crystal & space group & system & expt. & functional & remark & result \\
\hline
CuIn$_4$O$_7$ & #12 & - & - & r2SCAN+rVV10 & - & formation energy -1.51 eV per atom \\
CoNb$_4$ & #72 & constrained to the Zr$_4$Co lattice & - & HLE17 & - & density of states within about 0.2 eV of the Fermi level 1.730 states/eV per atom \\
BaRhO6I & P312 & at 10 GPa & - & TASK & - & electron effective mass 1.37 electron masses \\
TaP & I41md & -0.8% uniaxial strain along [110] & - & DFT-r2SCAN & - & volume 15.7 Å³ per atom \\
Ni$_2$AgIO$_6$ & #146 & +1% equibiaxial strain in (0001) & - & PET-OMat-S (machine-learned potential) & not the ground state & volume 12.1 Å³ per atom \\
Co2AlInO8 & P-1 & spins alternating (010) planes & - & DFT-r2SCAN & - & theoretical band gap 0.00 eV \\
SnCd$_3$S$_2$Se$_2$ & #25 & - & - & DFT-r2SCAN & - & density 6.207 g/cm³; mean distance to the nearest neighbour 2.792 Å; lattice constant a 4.008 Å; lattice constant b 5.663 Å; lattice constant c 7.992 Å; mean distance from the Cd site to its 6 nearest neighbours 2.820 Å \\
Cu$_4$AgTa & #216 & - & - & DFT-PBEsol & without LO-TO splitting & highest zone-center phonon 373 cm⁻¹ \\
Ni$_8$N & #225 & - & - & MACE-MPA-0 (machine-learned potential) & - & shear modulus (Hill average) 84.39 GPa; Young's modulus (Hill average) 224.7 GPa; elastic constant C11 301.9 GPa; elastic constant C12 181.8 GPa; elastic constant C44 106.0 GPa; Poisson's ratio (Hill average) 0.331 \\
C$_{24}$H$_{16}$S$_2$ & #14 & under 2 GPa & C24H16S2 (P21/c) at ambient pressure: volume = 10.14 Å³/atom (293 K, diffraction) & PET-MAD-S 1.6+D3(BJ) (machine-learned potential) & - & volume 8.6 Å³ per atom \\
CdGdAsO & #129 & - & - & MACE-MPA-0 (machine-learned potential) & - & formation energy -1.77 eV per atom \\
MoNb$_3$C$_4$ & #166 & - & - & PET-MAD-S 1.6 (machine-learned potential) & - & formation energy -0.49 eV per atom \\